DFT results

[LAK] alpha-PbAlO4B: average volume per atom = 12 A^3/atom [observed: volume = 11.33 Å³/atom (diffraction)]
[r²SCAN0] beryllonite (NaBePO4) [P21/c]: calculated energy band gap = 8.9 eV
[r²SCANh] portlandite (CaO2H2): formation energy = -2.0 eV/atom [observed: formation enthalpy = -986.1 kJ/mol (298.15 K, assessed experimental reference value)]
[rVV10] V2GeC [P6_3/mmc, #194]: average volume per atom = 12 A^3/atom